Simulation summary

magnesium zinc selenide (Mg$_5$Zn$_3$Se$_8$) (space group #160) by MACE-MPA-0+D3(BJ) (machine-learned potential) (remark: without LO-TO splitting) → highest optical phonon frequency at Γ 343 cm^-1
sodium carbonate (Na$_2$CO$_3$) (space group #12), +2% (010) biaxial strain by PBE (remark: without LO-TO splitting) → highest optical phonon frequency at Γ 1399 cm^-1; vs expt.: Na2CO3 (C2/m): highest zone-centre phonon = 1425 cm⁻¹ (film, 80 K, infrared absorption)
Si$_5$C$_3$ (space group #215) by Tersoff (force field) (remark: without LO-TO splitting) → highest optical phonon frequency at Γ 1686 cm^-1
CaF2-type cobalt disilicide by PBE (remark: without LO-TO splitting) → highest optical phonon frequency at Γ 332 cm^-1